Calculated properties

We ran DFT (r2SCAN) on szomolnokite (H₂FeSO₅) (remark: not the ground state) and found that its calculated widest gap near the Fermi level is 1.402 eV and its calculated gap between filled and empty levels is 1.086 eV. When a neutral P vacancy (next to 4 Ga) in Ga3AlP4 [Amm2] (32-atom cell) is calculated with DFT-PBE (remark: doubtful: the moment doesn't fit the electron count, so bands are partly filled on this k-mesh), the calculated widest gap near the Fermi level is 0.741 eV and the calculated gap between filled and empty levels is 0.000 eV. When Nb_Ta (q = 0) in MgTaNbO₆ [P4₂nm] (supercell size: 36 atoms) is calculated with HSE06@PBE (remark: doubtful: the cells may differ in a second way, such as a distortion that only some of them made, so their differences needn't come from the stated change), the calculated widest gap near the Fermi level is 4.533 eV and the calculated gap between filled and empty levels is 4.533 eV. We ran HSE06@PBE on a neutral Al-on-Li antisite in LiAlH4 [I41/a] (60-atom cell) and found that its calculated widest gap near the Fermi level is 2.900 eV and its calculated gap between filled and empty levels is 1.596 eV. When Hf_Zr (q = 0) in ordered Hf₀.₅Zr₀.₅O₂ [P2₁] (supercell size: 24 atoms) is calculated with HSE06@PBE, the calculated widest gap near the Fermi level is 5.672 eV and the calculated gap between filled and empty levels is 5.672 eV. When Zr substituting for Hf in HfGeO4 [I41/a] (1 in 4) is calculated with HSEsol, the calculated widest gap near the Fermi level is 5.732 eV and the calculated gap between filled and empty levels is 5.732 eV. We ran DFT (LDA) on Va_Ta (q = 0) in Na₃TaS₄ [P4̄3m] (supercell size: 32 atoms) (remark: doubtful) and found that its calculated widest gap near the Fermi level is 1.328 eV. We ran DFT (LDA) on a neutral Ge vacancy in Ca2Ge [Fm-3m] (48-atom cell) (remark: doubtful) and found that its calculated widest gap near the Fermi level is 0.395 eV. We ran DFT-PBEsol on Ga₂Al₂GeO₈ [Cm] and found that its calculated widest gap near the Fermi level is 3.041 eV and its calculated gap between filled and empty levels is 3.041 eV. We ran hybrid DFT (HSE06) on Nb_Ta (site 1 of 2) in YScTa₂O₈ [P2] (substituted fraction x = 1/4) and found that its calculated widest gap near the Fermi level is 5.321 eV and its calculated gap between filled and empty levels is 5.321 eV. When Sn_As in ordered AlP₀.₅As₀.₅ [P4̄m2] (substituted fraction x = 1/8) is calculated with DFT-PBEsol, the calculated widest gap near the Fermi level is 0.555 eV and the calculated gap between filled and empty levels is 0.000 eV. We ran DFT (r2SCAN) on As_P (q = 0) in Al₃PAs₂ [P3m1] (supercell size: 24 atoms) and found that its calculated widest gap near the Fermi level is 1.678 eV and its calculated gap between filled and empty levels is 1.678 eV. We ran DFT-PBE on Va_O (q = 0) (site 3 of 6) in SiCO₄ [P2] (supercell size: 36 atoms) and found that its calculated widest gap near the Fermi level is 3.705 eV and its calculated gap between filled and empty levels is 3.705 eV. When O_F in matlockite-type BaFCl (x_O = 12.5%) is calculated with DFT-PBE, the calculated widest gap near the Fermi level is 4.423 eV and the calculated gap between filled and empty levels is 0.563 eV. When HfZr3O8 [Amm2] is calculated with vdW-DF-C09, the calculated widest gap near the Fermi level is 4.019 eV and the calculated gap between filled and empty levels is 4.019 eV. Experiment gives W0.5Mo0.5S2 (R3m) an optical gap of 1.87 eV (nanostructure, 1 layer, 295 K, reflectance contrast). We ran HSE06@PBE on ordered W₀.₅Mo₀.₅S₂ [R3m] and found that its calculated widest gap near the Fermi level is 1.320 eV and its calculated gap between filled and empty levels is 1.320 eV. We ran DFT (r2SCAN) on rhombohedral LaOF [R3̄m] and found that its calculated widest gap near the Fermi level is 4.670 eV and its calculated gap between filled and empty levels is 4.670 eV. When a neutral Mg-on-Zn antisite in Mg3ZnO4 [R-3m] (32-atom cell) is calculated with PBE+U, the calculated widest gap near the Fermi level is 3.631 eV and the calculated gap between filled and empty levels is 3.631 eV. When Va_Ga (q = 0) in ordered Ga₀.₅Al₀.₅N [P3m1] (supercell size: 36 atoms) is calculated with DFT-PBE, the calculated widest gap near the Fermi level is 2.861 eV. Measurements on undoped SnS2 (hexagonal, P-3m1) find a band gap of 2.22 eV (300 K). When S_Sn (q = 0) in SnS₂ [Fd3̄m] (supercell size: 48 atoms) is calculated with DFT (r2SCAN), the calculated widest gap near the Fermi level is 1.421 eV and the calculated gap between filled and empty levels is 1.421 eV. We ran DFT-PBEsol on ordered Sc₀.₆Al₀.₄N [R3̄m] and found that its calculated widest gap near the Fermi level is 0.365 eV and its calculated gap between filled and empty levels is 0.365 eV. In the lab, undoped ZnO (hexagonal) shows a band gap of 3.3 eV (4 K, direct). When Ag_Zn in ZnO [P4₂/mnm] (substituted fraction x = 1/16) is calculated with DFT-PBE, the calculated widest gap near the Fermi level is 0.666 eV and the calculated gap between filled and empty levels is 0.000 eV. When Va_Se (q = 0) in pyrite-type ZnSe₂ [Pa3̄] (supercell size: 24 atoms) is calculated with DFT (LDA), the calculated widest gap near the Fermi level is 0.672 eV and the calculated gap between filled and empty levels is 0.672 eV. When InAl₂N₃ [P3m1] is calculated with DFT (LDA), the calculated widest gap near the Fermi level is 0.691 eV and the calculated gap between filled and empty levels is 0.691 eV. When undoped MgTe (F-43m) is measured, the band gap is 3.5 eV (quoted in the Experimental column of Table 1). We ran DFT (r2SCAN) on Bi substituting for Te in MgTe [F-43m] (1 in 16) and found that its calculated widest gap near the Fermi level is 2.237 eV and its calculated gap between filled and empty levels is 0.000 eV. We ran revPBE on a neutral Sb vacancy in Al2AsSb [P3m1] (36-atom cell) and found that its calculated widest gap near the Fermi level is 0.302 eV and its calculated gap between filled and empty levels is 0.000 eV. As measured, Si0.5Ge0.5 (alloy, amorphous) has an optical gap of 1.43 eV (film, hydrogenated a-Si,Ge:H, about 50 at.% Ge, magnetron sputtered, Tauc plot). We ran B3LYP on zinc-blende SiGe [F-43m] and found that its calculated widest gap near the Fermi level is 1.849 eV and its calculated gap between filled and empty levels is 1.849 eV. We ran hybrid DFT (HSE06) on Ge₅Si₇ [R3] and found that its calculated widest gap near the Fermi level is 0.987 eV and its calculated gap between filled and empty levels is 0.987 eV. We ran optB88-vdW on Cd substituting for Ga (site 1 of 2) in InGa4AlP6 [R3] (1 in 8) and found that its calculated widest gap near the Fermi level is 1.012 eV and its calculated gap between filled and empty levels is 0.000 eV. When Sr_Ca in rorisite (CaFCl) [P4/nmm] (substituted fraction x = 1/8) is calculated with PBE0@PBE, the calculated widest gap near the Fermi level is 8.166 eV and the calculated gap between filled and empty levels is 8.166 eV. In experiments on Mg0.5Zn0.5O (alloy), the band gap is 4.5 eV (film, metastable solid solution). When Cu_Mg in ordered Mg₀.₅Zn₀.₅O [P3m1] (substituted fraction x = 1/9) is calculated with r2SCAN0 (remark: doubtful), the calculated widest gap near the Fermi level is 4.439 eV. When Al₂B₃N₅ [Cm] is calculated with HSEsol, the calculated widest gap near the Fermi level is 4.201 eV and the calculated gap between filled and empty levels is 4.201 eV.